Calculated properties

Formula & Space group & System & Functional & Remark & Result & observed \\
\hline
IrAl6Si2 & P31m & - & r2SCAN & - & a 6.646 Å; lattice parameter c 3.754 Å & - \\
Co2 La1 Zn5 & Immm, no. 71 & - & PBEsol & - & D(E) averaged from about 0.4 eV below to about 0.4 eV above E_F 0.632 states/eV per atom & - \\
La6IrCoPt2 & R3 & - & PBEsol & - & D(E) averaged from about 0.4 eV below to about 0.4 eV above E_F 0.797 states/eV per atom & - \\
Ag3 Ge1 Mg4 (112̄0) surface & R3̄m, no. 166 & 11.6 Å film & SevenNet-l3i5 (machine-learned potential) & - & γ_surf 0.58 J/m^2 & - \\
Ag2 Al1 F5 & I4mm, no. 107 & - & vdW-DF3-opt1 & doubtful: this method may have relaxed the cell to another structure than the given one & calculated band gap E_g 1.37 eV & - \\
Lu1 Sn2 Zn1 (100) surface & P4/nmm, no. 129 & 6.4 Å film & PBEsol & - & D(E) averaged from about 0.2 eV below to about 0.2 eV above E_F 0.676 states/eV per atom & - \\
cotunnite-type CaF₂ & - & - & HSE06 & - & a 5.972 Å; b-axis lattice constant 3.609 Å; lattice parameter c 7.025 Å; density ρ 3.425 g/cm³; average distance from each atom to its closest neighbor 2.323 Å; mean bond length at the F site for 3-fold coordination 2.359 Å & a = 6.018, b = 3.614, c = 7.023 Å (single crystal, single-crystal X-ray diffraction, on the paper's own axes); CaF2 (Fm-3m): density = 3.18 g/cm³ (natural) \\
As2 Be2 Li1 Na1 & P3̄m1, no. 164 & - & TASK & - & calculated direct band gap 3.159 eV & - \\